Computed values

| Formula | Space group | Case | Functional | Remark | Result | experiment |
|---|---|---|---|---|---|---|
| AgLaO2 | R-3m, no. 166 | - | DFT (PBE) | - | a-axis lattice constant 3.841 angstrom; unit-cell edge length c 18.58 angstrom; density 5.849 g/cc; average nearest-neighbor distance ⟨dNN⟩ 2.157 angstrom; shortest interatomic distance 2.059 angstrom | - |
| BiScSb2Te6 | - | neutral V(Te) center (site 2 of 6) in a sheet, calculated in a cell of 20 atoms | DFT (PBEsol) | doubtful | IP 4.94 eV | - |
| zinc blende CdSe | F-43m, no. 216 | - | SevenNet-0 (machine-learned potential) | - | bulk modulus B0 45 GPa | CdSe (wurtzite, P63mc): bulk modulus = 53.7 GPa |
| PbSnGeSiO8 | Pmmm, no. 47 | - | MACE-MPA-0 (machine-learned potential) | - | θD^el 519.5 K | - |
| L12 Pt3Mn | Pm-3m, no. 221 | - | DFT (PBE) | - | average DOS within approximately ±0.2 eV of the Fermi level 0.783 states/eV per atom; spin polarisation of the electronic states near the Fermi level 30.52 %; maximum site-projected spin moment 3.669 Bohr magnetons | ordered moment = 3.72 μB (for Mn, Mn site, incompletely ordered alloy, polarized neutron diffraction) |
| TaSSe | P21/m, no. 11 | freestanding sheet, 5-layer-thick film | PBE+D3(BJ) | - | computed VBM–CBM gap 0.00 eV | bulk TaSSe (phase not stated): band gap = 0 eV (a metal, no gap) |
| Cd2ZnCaO4 | P-42m, no. 111 | - | DFT (PBE) | - | density 5.183 g/cc; average nearest-neighbor distance ⟨dNN⟩ 2.099 angstrom; a-axis lattice constant 5.006 angstrom; unit-cell edge length c 5.041 angstrom; mean interatomic distance between cadmium and its 4 nearest neighbouring atoms 2.222 angstrom; mean interatomic distance between calcium and its 4 nearest neighbouring atoms 2.240 angstrom | - |
| Sc3In2AlN6 | C2/m | - | DFT (PBE) | - | arithmetic mean of the Voigt and Reuss shear moduli 110.0 GPa; modulus of elasticity (Hill average) 275.5 GPa; Poisson's ratio from the Hill-averaged bulk and shear moduli 0.253; isotropic aggregate VP 7.650 km/s; transverse acoustic velocity vT in polycrystalline form 4.400 km/s | - |
| Mg3AlSi8 | R-3m | - | PET-OMat-S (machine-learned potential) | - | arithmetic mean of the Voigt and Reuss shear moduli 36.58 GPa; modulus of elasticity (Hill average) 91.72 GPa; C11 127.7 GPa; C12 42.49 GPa; C13 29.11 GPa; C33 106.2 GPa | - |
| Nb2TaP3 | Fdd2, no. 43 | - | MACE-MPA-0 (machine-learned potential) | - | arithmetic mean of the Voigt and Reuss shear moduli 117.8 GPa; modulus of elasticity (Hill average) 298.2 GPa; Poisson's ratio from the Hill-averaged bulk and shear moduli 0.266 | - |
| In3GaPSb3 | Pmm2 | neutral Sb-on-P antisite, 32-atom cell | DFT (PBE) | - | computed gap between the highest occupied and lowest unoccupied levels 0.000 eV | - |
| Fe | I4/mmm, no. 139 | neutral V(Fe) center, pure-element reservoirs, 32-atom supercell | PET-OMat-S (machine-learned potential) | doubtful | formation energy E_f 1.87 eV | Fe (Im-3m): vacancy formation energy = 154 kJ/mol |
| Zn2C | P42/mnm | (001) surface, 8.2 Å film | PBEsol+D3(BJ) | - | average DOS within approximately ±0.2 eV of the Fermi level 0.230 states/eV per atom | - |
| fluorite CdF2 | Fm-3m | (110) surface, 7.5 Å film | DFT (PBE) | - | surface energy per unit area 0.66 J/m² | - |
| Zr5Te4 | I4/m, no. 87 | (110) facet, 22.8 Å thick layer | DFT (PBEsol) | - | electron work function 3.65 eV | - |
| AgAu | R-3m, no. 166 | (10-10) facet, 5.1 Å thick layer | MACE-MPA-0 (machine-learned potential) | - | surface energy per unit area 0.76 J/m² | - |
| theta-Al2O3 | - | (001) facet, 16.5 Å thick layer | rigid-ion Morse (force field) | - | surface energy per unit area 2.47 J/m² | Al2O3 (phase not stated): mean surface energy = 0.905 J/m² (polycrystal) |
| ordered InP0.5Sb0.5 | P-4m2, no. 115 | - | DFT (PBEsol) | - | a-axis lattice constant 4.379 angstrom; unit-cell edge length c 6.215 angstrom | - |
| ordered NbAs0.25P0.75 | Cm, no. 8 | - | DFT (PBE) | - | mean atomic volume 16.4 Å^3/atom | - |
| Ag2Sb2Te3Se | I4/mmm | - | DFT (PBEsol) | doubtful: the cell and its end members may not have kept one structure | mixing energy relative to AgSbTe2 and AgSbSe2 in the P4/mmm structure 5.364 meV atom⁻¹ | - |
| rutile WO2 | P42/mnm | - | DFT (r2SCAN) | - | mean atomic volume 11.0 Å^3/atom | WO2 (P21/c): volume = 11.09 Å³/atom (diffraction) |
| GaAlNAs | P3m1 | - | vdW-DF-cx | - | average DOS within approximately ±0.4 eV of the Fermi level 0.140 states/eV per atom | - |
| Sn8TeS3Se4 | - | freestanding sheet | HSE06@PBE | - | IP 4.22 eV | - |
| MoN | I4/mmm, no. 139 | - | PET-MAD-S 1.6 (machine-learned potential) | - | mean atomic volume 11.6 Å^3/atom | MoN (P63mc): volume = 10.01 Å³/atom (diffraction) |